## Mg₃S₂Se in Immm, #71
DFT-LDA results
cell volume per atom: 17.8 Å³/atom

## Ta₄Ti₂ZrHfGe₄ in Amm2, #38
DFT (PBEsol) results
cell volume per atom: 17.4 Å³/atom

## InLaSi₂ in P3̄m1, #164
DFT (PBEsol) results
cell volume per atom: 22.9 Å³/atom

## YAg2Al in Fm-3m
r2SCAN+SOC results
cell volume per atom: 19.6 Å³/atom

## Tl₂GeSeTe in P2₁/m, #11
r2SCAN meta-GGA results
cell volume per atom: 31.8 Å³/atom

## AgScSrSe₃ in Cmcm, #63
MS0 results
cell volume per atom: 24.3 Å³/atom

## ZnAg₂Ba in R3̄m, #166
DFT (PBEsol) results
cell volume per atom: 25.3 Å³/atom

## Hf2ZrNi4Sb4 in I-42m
PET-OMat-S (machine-learned potential) results
cell volume per atom: 20.2 Å³/atom

## half-Heusler PtTiGe in F4̄3m, #216, uniaxially strained by +1% along [111]
DFT (PBEsol) results
cell volume per atom: 17.3 Å³/atom

## Hg₃La₂Sr in P4/mmm, #123
vdW-DF3-opt1 results
cell volume per atom: 29.1 Å³/atom

## Y₂GeO₅ in Cmc2₁, #36, under biaxial strain of -1% in the (001) plane
SevenNet-l3i5 (machine-learned potential) results
cell volume per atom: 13.8 Å³/atom
lab value: unstrained Y2GeO5 (C2/c): volume = 14.09 Å³/atom (300 K, diffraction)

## beta-Ga2O3 in C2/m
PET-OMat-S (machine-learned potential) results
cell volume per atom: 11.0 Å³/atom
lab value: volume = 10.44 Å³/atom (273 K, diffraction)